Computed values

When a sheet of MgCdCl4 (space group C2/m) (1 layer) is calculated with r2SCAN meta-GGA, the E_vac − E_CBM is 3.38 eV.
When CdBaNa2Sb2 (space group Pmc2_1) is calculated with SevenNet-l3i5 (machine-learned potential), the bulk modulus B0 is 23 GPa.
When a (111)-oriented surface of fluorite-type In2Pt (11.2 Å thick layer) is calculated with DFT (PBE) (remark: doubtful: the k-mesh, or the interpolation on it, may be too coarse), the average DOS within approximately ±0.2 eV of the Fermi level is 0.575 states/eV per atom.
When substitutional vanadium on the Mo site in MoTiN2 (space group P6_3/mmc) (substitution level 1/8) is calculated with r2SCAN+SOC, the average DOS within approximately ±0.4 eV of the Fermi level is 0.563 states/eV per atom.
We ran r2SCAN+D3(BJ) on a two-dimensional structure of BiSb3Se2Te4 (space group Cm) (thickness of 2 layers) (remark: doubtful) and found that its ionization potential (IP) is 4.95 eV.
When a (11-20)-oriented surface of ordered Hg0.5Zn0.5S (space group R3m) (5.9 Å thick layer) is calculated with r2SCAN meta-GGA, the E_surf is 0.35 J m-2.
When ordered Hf0.5Zr0.5N (space group Pmma) is calculated with DFT-LDA, the average DOS within approximately ±0.4 eV of the Fermi level is 0.250 states/eV per atom.
When ScSb3Se2Te4 (space group Pm) is calculated with PET-MAD-S 1.6+D3(BJ) (machine-learned potential), the heat of formation is -0.57 eV per atom.
We ran PBE+D3(BJ) on In2Sb2S3Te3 (space group Cm) and found that its mean atomic volume is 27.1 Å³ per atom.
When substitutional Bi on the Sn site in SnGeSi2O8 (space group Pm) (substitution level 1/4) is calculated with PBE0, the computed largest Eg near the Fermi energy is 1.958 eV and the computed highest occupied to lowest unoccupied eigenvalue gap is 0.000 eV.
We ran DFT (PBE) on Pd2NiCoGe2Si2 (space group Pm) and found that its mean atomic volume is 14.4 Å³ per atom.
When a neutral In-on-Ga antisite (next to 1 N) in InGaNAs (space group P3m1) (32-atom cell, from the pure elements) is calculated with PET-MAD-S 1.6 (machine-learned potential), the defect formation enthalpy ΔHf is 1.08 eV.
We ran SevenNet-0 (machine-learned potential) on the neutral B vacancy (site 1 of 3) in omega-tungsten diboride (48-atom supercell, B-rich conditions) and found that its defect formation enthalpy ΔHf is 1.51 eV.
When the neutral Re self-interstitial in hexagonal close-packed rhenium (pure-element reservoirs, 36-atom supercell) is calculated with SCAN (remark: doubtful: it includes the strain energy of another functional's geometry), the defect formation enthalpy ΔHf is 7.65 eV.
When TiAgTl2F6 (space group Fm-3m) is calculated with DFT (PBE), the unit cell dimension a is 9.041 Å, the density is 6.099 g cm⁻³, the mean NN distance is 2.248 Å and the Tl–neighbour distance averaged over the 12 closest atoms is 3.214 Å.
When a two-dimensional structure of YCl3 (yttrium chloride) (space group C2/m) (1-layer slab) is calculated with r2SCAN+D3(BJ), the cleavage energy Ecl is 0.15 J m-2.
When the neutral Ga vacancy in a sheet of ordered In0.5Ga0.5S (pure-element reservoirs, 36-atom supercell) is calculated with MACE-MPA-0 (machine-learned potential), the defect formation enthalpy ΔHf is 2.14 eV.
When Al4Ni3 (space group R-3m) is calculated with DFT (PBEsol), the heat of formation is -0.22 eV per atom.
We ran MACE-MPA-0+D3(BJ) (machine-learned potential) on SrZrO3 (strontium zirconate) (space group P4/mbm) and found that its mean atomic volume is 14.2 Å³ per atom. When SrZrO3 (Pnma) is measured, the volume is 13.79 Å³/atom (diffraction).
We ran DFT (PBE) on a two-dimensional structure of Mo2W2S5Se3 (space group Cm) (thickness of 2 layers) (remark: doubtful) and found that its E_vac − E_CBM is 3.71 eV.
When D022 Ni3V (space group I4/mmm) is calculated with DFT (PBE), the mean atomic volume is 11.2 Å³ per atom. In the lab, it shows a volume of 11.31 Å³/atom (diffraction).
When the (11-20) surface of NiTeSe (space group P3m1) (5.5 Å film) is calculated with DFT (PBEsol), the E_surf is 0.77 J m-2.
We ran rev-vdW-DF2 on SnTe2 (tin ditelluride) (space group I4_1/amd) and found that its average DOS within approximately ±0.4 eV of the Fermi level is 0.696 states/eV per atom.
When substitutional Cu on the Au site in A15 AuNb3 (substitution level 1/8) is calculated with r2SCAN meta-GGA, the average DOS within approximately ±0.4 eV of the Fermi level is 1.107 states/eV per atom.